r2SCAN meta-GGA predicts that zinc-blende ZnSe (F-43m) (-1% uniaxial strain along [111]) has a volume of 22.6 Å3/atom. Measurements on unstrained ZnSe (F-43m) find a volume of 22.55 Å³/atom (diffraction).
r2SCAN meta-GGA gives rock-salt ScSb (Fm-3m) (+1% biaxial strain in the (110) plane) a volume of 25.8 Å3/atom. Experiment gives unstrained ScSb (Fm-3m) a volume of 25.05 Å³/atom (diffraction).
MACE-MPA-0 (machine-learned potential) predicts that purple gold (AuAl₂) (5 GPa) has a volume of 17.8 Å3/atom. When AuAl2 (Fm-3m) at ambient pressure is measured, the volume is 18.00 Å³/atom (diffraction).
r2SCAN meta-GGA predicts that intermetallic TiTaCu₂ (P6̄m2) has a volume of 14.8 Å3/atom.
PW91 gives L12 LuAl₃ a volume of 18.4 Å3/atom.
r2SCAN+SOC gives intermetallic NbCu (P6₃/mmc) a volume of 16.3 Å3/atom.
r2SCAN meta-GGA gives Rb (Im3̄m) (+1.6% equibiaxial strain in (001)) (remark: doubtful: the k-mesh, or the interpolation on it, may be too coarse) a volume of 95.1 Å3/atom. When unstrained Rb (Im-3m) is measured, the volume is 88.14 Å³/atom (77 K, diffraction).
GGA-PBEsol predicts that intermetallic NbV (Pm3̄m) has a volume of 15.3 Å3/atom.
GGA-PBEsol gives RbBiS2 (R-3m) a volume of 28.0 Å3/atom.
PET-OMAD-S (machine-learned potential) predicts that ordered Sn₀.₃₇₅Ge₀.₆₂₅ (P4̄3m) has a volume of 27.1 Å3/atom.
GGA-PBE gives zincblende GaAs (F4̄3m) (6 GPa) a volume of 21.9 Å3/atom. Measurements on GaAs (F-43m) at ambient pressure find a volume of 22.59 Å³/atom (diffraction).
PBE+D3(BJ) predicts that antifluorite Na₂S (Fm3̄m) (1.5 GPa) has a volume of 21.3 Å3/atom. Experimentally, Na2S (Fm-3m) at ambient pressure has a volume of 23.39 Å³/atom (diffraction).
r2SCAN meta-GGA gives rutile RuO₂ (-1.5% equibiaxial strain in (001)) a volume of 10.2 Å3/atom. Measurements on unstrained RuO2 (P42/mnm) find a volume of 10.46 Å³/atom (diffraction).
PET-OMat-S (machine-learned potential) gives ZrGeSb (P4/nmm) a volume of 21.4 Å3/atom.
DFT-LDA gives 2H-SiC (P63mc) a volume of 10.1 Å3/atom. In experiments on it, the volume is 10.34 Å³/atom (diffraction).
PET-OMat-S+D3(BJ) (machine-learned potential) gives Al₃PAs₂ (P3m1) a volume of 21.9 Å3/atom.